AgI (Fm-3m) by PBEsol → calculated band gap 0.38 eV; vs observed: AgI (phase not stated): band gap 2.8 eV (298 K)
tetragonal LaYAl<sub>2</sub>O<sub>6</sub> (P4/mmm) by PW91 → calculated band gap 3.17 eV
rhombohedral NiS (R3m), in the NiSe lattice by PBEsol → calculated band gap 0.00 eV; vs observed: unstrained NiS (hexagonal NiAs-type, low-temperature phase, P63/mmc): band gap 0.15 eV (single crystal, optical reflectivity)
hexagonal BeLa<sub>2</sub>Sb<sub>2</sub>Te (P-6m2), external pressure of 1.5 GPa by HSE06@PBE → calculated band gap 1.12 eV
cubic BaTiO<sub>3</sub> by B3LYP → calculated band gap 3.36 eV; vs observed: band gap 3.41 eV (thermal gap from high-temperature equilibrium conductivity (above 600 C), conductivity minimum vs PO2)
orthorhombic ordered Sc<sub>0.5</sub>Ga<sub>0.25</sub>Al<sub>0.25</sub>N (Imm2), uniaxial strain ∥ [010]: +1.5% by PBE0 → calculated band gap 2.59 eV
monoclinic ordered W<sub>0.25</sub>Mo<sub>0.75</sub>S<sub>2</sub> (Cm), +2% strain along the [010] axis, no transverse cell relaxation by HSE06@PBE → calculated band gap 1.30 eV
orthorhombic NbTi<sub>2</sub>Si<sub>6</sub> (C222), uniaxial strain ∥ [010]: +0.75% by PBEsol → calculated band gap 0.00 eV
trigonal ordered W<sub>0.5</sub>Mo<sub>0.5</sub>N (P-3m1), uniaxial strain ∥ [0001]: -1% by PBEsol → calculated band gap 0.00 eV
monoclinic ZrPtS<sub>4</sub> (P2/m), +3% strain along the [010] axis, no transverse cell relaxation by vdW-DF-C09 → calculated band gap 0.45 eV
orthorhombic Hf<sub>2</sub>MoN<sub>3</sub> (Immm), external pressure of 12 GPa by vdW-DF-cx → calculated band gap 0.00 eV
monoclinic ordered In<sub>0.5</sub>Ga<sub>0.5</sub>AlO<sub>3</sub> (Cm), uniaxial strain ∥ [100]: -1% by HSE06@PBE → calculated band gap 3.85 eV
O3-NaScO2 (R-3m), +4.5% biaxial strain in the (0001) plane by GW (G0W0 from PBE) → calculated band gap 6.25 eV
rhombohedral InGaCdO<sub>4</sub> (R3m), in the InGaZnO<sub>4</sub> lattice by PBE+D3(BJ) → calculated band gap 0.95 eV
trigonal GeTiO<sub>4</sub> (P312) by AM05 → calculated band gap 3.85 eV
K2TaNbO6 (P4/mmm) by PBEsol → calculated band gap 1.55 eV; vs observed: KTa0.5Nb0.5O3 (alloy): band gap 3.6 eV
orthorhombic AgAlO<sub>2</sub>, +1.2% equibiaxial strain in (010) by PBEsol → calculated band gap 0.77 eV; vs observed: unstrained AgAlO2 (orthorhombic β, Pna21): band gap 2.95 eV
cubic Ca<sub>2</sub>OsGaO<sub>6</sub> (Fm-3m) by HSEsol (remark: not the ground state) → calculated band gap 1.79 eV
HfSnS<sub>4</sub>, sheet, in the TiSnS<sub>4</sub> lattice by HSE06 → calculated band gap 0.97 eV
monoclinic TiRu<sub>3</sub>O<sub>8</sub> (P2/m) by r2SCAN+D3(BJ) → calculated band gap 0.00 eV
cubic perovskite PbHfO<sub>3</sub>, starting symmetry: Pmmm by rSCAN → calculated band gap 2.92 eV; vs observed: PbHfO3 (perovskite, Pbam): band gap 3.4 eV (optical measurement)
orthorhombic Pb<sub>2</sub>BiNbO<sub>6</sub> (Pmm2) by HSE06@PBE → calculated band gap 2.39 eV
tetragonal Sr<sub>2</sub>Hf<sub>2</sub>O<sub>5</sub>Te (I422), external pressure of 4 GPa by HSE06@PBE → calculated band gap 2.89 eV
orthorhombic Nb<sub>2</sub>O<sub>5</sub> (Cmmm), uniaxial strain ∥ [100]: -1.2% by HSE06@PBE → calculated band gap 3.45 eV; vs observed: Nb2O5 (phase not stated): band gap 3.4 eV (n-type)